Simulation summary

orthorhombic Pt1 Si1 Ta1 (Pnma), biaxial ε$_{∥}$ = -0.75%, (001) plane by HSE12 -> electronic density of states near the Fermi level (within about 0.4 eV) 0.363 states/eV per atom, strain energy 1.810 meV atom⁻¹, ⟨σ$_{∥}$⟩ (tension positive) -2.569 GPa
karrooite (MgTi$_{2}$O$_{5}$), biaxial ε$_{∥}$ = +0.8%, (010) plane by r²SCAN -> lattice parameter a 3.768 Å, lattice parameter b 9.663 Å, cell length c 10.08 Å, mass density 3.619 g/cc, mean distance to the closest neighbouring atom 1.894 Å, smallest first-neighbour distance of oxygen 1.808 Å; vs expt.: MgTi2O5 (Cmcm): a = 3.739, b = 9.719, c = 10.016 Å (powder XRD, on the paper's own axes); unstrained MgTi2O5 (Cmcm): density 3.58 g/cm³
rhombohedral Cl1 Cs1 F6 (R$\bar{3}$) by LDA -> average electron effective mass 2.33 m₀
tetragonal Ag2 In1 La1 O2 Se2 (P4mm) by PBEsol -> volume 18.4 Å3/atom
hexagonal O2 Ti1 (P6$_{3}$/mmc) by AM05 -> volume 24.2 Å3/atom; vs expt.: O2 Ti1 (P42/mnm): volume 10.41 Å³/atom (diffraction)
tetragonal Au1 V8 (I4/mmm), +1% uniaxial deformation along [001] by MACE-MPA-0 (machine-learned potential) -> strain energy 0.707 meV atom⁻¹, uniaxial stress (+ tensile, − compressive) 1.643 GPa
orthorhombic P6 Sr1 (Fddd), at p = 1 GPa by HSE06 -> computed E$_{gap}$ 0.00 eV
triclinic C$_{14}$H$_{16}$Cl$_{2}$N$_{2}$O$_{6}$ (P$\bar{1}$), at p = 0.5 GPa by evGW@r2SCAN -> computed E$_{gap}$ 4.69 eV
La2CuP2O (C2/m), -0.5% biaxial strain in the (001) plane by r²SCAN -> distance from phosphorus to the furthest atom in its first coordination sphere 2.320 Å, strain perpendicular to the (001) plane 0.397 %
rhombohedral Al2 Co4 Cr1 Os1 (R$\bar{3}$m) by PBEsol -> volume 11.7 Å3/atom
hexagonal Hg2 U1 (P6/mmm), biaxial ε$_{∥}$ = +1.2%, (0001) plane by PBEsol -> volume 22.2 Å3/atom; vs expt.: unstrained Hg2 U1 (P6/mmm): volume 23.00 Å³/atom (diffraction)
tetragonal Hf1 N5 Zr4 (I4/mmm), +2.25% biaxial strain in (110), no Poisson relaxation by PBEsol -> computed E$_{gap}$ 0.00 eV